Simulation summary

Task: estimate the GGA-PBEsol result for MnNi (R-3m) (remark: not the ground state; doubtful).
Answer: atomic volume 10.3 Å³ per atom
Experimentally, MnNi (P4/mmm) has a volume of 11.89 Å³/atom (diffraction).

Task: estimate the GGA-PBE result for NaGeNO (Pca2₁).
Answer: atomic volume 13.7 Å³ per atom

Task: estimate the PW91 result for ordered CdSe₀.₂₅Te₀.₇₅ (Cm) (under biaxial strain of -2.4% in the (100) plane).
Answer: atomic volume 33.6 Å³ per atom

Task: estimate the SevenNet-l3i5 (machine-learned potential) result for In3Sb2As (C222).
Answer: atomic volume 34.2 Å³ per atom